Computed values

MACE-MPA-0 (machine-learned potential) run on MgCd2HgSe4 in Pmm2, +3% uniaxial strain along [010] finished: mean atomic volume = 29.9 Å^3/atom
PET-OMAD-S (machine-learned potential) run on ScCu2InO4 in C2/m, -2% biaxial strain in the (001) plane finished: mean atomic volume = 12.9 Å^3/atom
DFT (PBE) run on InGa5AlSb7 in R3m, +2.4% biaxial strain in the (10-10) plane finished: mean atomic volume = 32.0 Å^3/atom
PET-MAD-S 1.6 (machine-learned potential) run on Y2In2AlN5 in Imm2, at 3 GPa finished: mean atomic volume = 12.4 Å^3/atom
PET-OMAD-S (machine-learned potential) run on SnGe11 in P3m1 finished: mean atomic volume = 23.7 Å^3/atom
MACE-MPA-0 (machine-learned potential) run on ordered Ta1.5Nb1.5Pb in R32 finished: mean atomic volume = 19.1 Å^3/atom
PET-OMAD-S (machine-learned potential) run on NaLiAs2Se4 in Cm finished: mean atomic volume = 22.4 Å^3/atom
PBE+D3(BJ) run on ordered Hf0.5Ti0.5Te2 in P-3m1 finished: mean atomic volume = 26.9 Å^3/atom
PET-OMAD-S (machine-learned potential) run on ordered CdSe0.2Te0.8 in I4/mmm finished: mean atomic volume = 26.1 Å^3/atom
DFT (PBE) run on Fe5CoNi4 in C2/m finished: mean atomic volume = 11.3 Å^3/atom
EAM (force field) run on MoAl5 in P6322, +1% uniaxial strain along [0001] finished: mean atomic volume = 17.1 Å^3/atom; vs observed: unstrained MoAl5 (P6322): volume 15.43 Å³/atom (diffraction)
PBE+D3(BJ) run on wurtzite GaN in P63mc, +1.5% biaxial strain in the (11-20) plane finished: mean atomic volume = 11.8 Å^3/atom; vs observed: unstrained GaN (P63mc): volume 11.52 Å³/atom (diffraction)
WC run on BaSnTe2 in R-3m finished: mean atomic volume = 36.6 Å^3/atom
MACE-MPA-0 (machine-learned potential) run on Sr2ZrRuO6 in I4/m, +3.6% biaxial strain in the (001) plane finished: mean atomic volume = 14.1 Å^3/atom
WC run on HfZr2NbO8 in Cm finished: mean atomic volume = 13.9 Å^3/atom
rVV10 run on Co2Au3In3 in P3m1, +3% uniaxial strain along [0001] finished: mean atomic volume = 21.6 Å^3/atom
PET-OMAD-S (machine-learned potential) run on Ti4Fe2O in C2/m, +1% biaxial strain in the (001) plane finished: mean atomic volume = 12.8 Å^3/atom; vs observed: unstrained Ti4Fe2O (Fd-3m): volume 12.82 Å³/atom (diffraction)
PET-OMat-S (machine-learned potential) run on ordered Al0.6In0.4N in R-3m finished: mean atomic volume = 10.2 Å^3/atom
DFT (r2SCAN) run on Hf2ZrNbO8 in Cmmm finished: mean atomic volume = 12.4 Å^3/atom
rSCAN run on rock-salt TiC in Fm-3m finished: mean atomic volume = 10.1 Å^3/atom; vs observed: volume 10.13 Å³/atom (diffraction)
DFT (PBE) run on CoFe in P-6m2 (remark: doubtful: a missing or small moment may come from starting with too little spin, or none) finished: mean atomic volume = 10.2 Å^3/atom; vs observed: CoFe (Pm-3m): volume 11.66 Å³/atom (diffraction)
PET-OMAD-S (machine-learned potential) run on Hf4MoTa5Si6 in P3 finished: mean atomic volume = 16.4 Å^3/atom
DFT (r2SCAN) run on elpasolite Rb2KScF6 in Fm-3m finished: mean atomic volume = 18.4 Å^3/atom; vs observed: volume 18.34 Å³/atom (300 K, diffraction)
PET-OMAD-S (machine-learned potential) run on ordered Si0.5Sn0.5 in I-4m2 finished: mean atomic volume = 21.1 Å^3/atom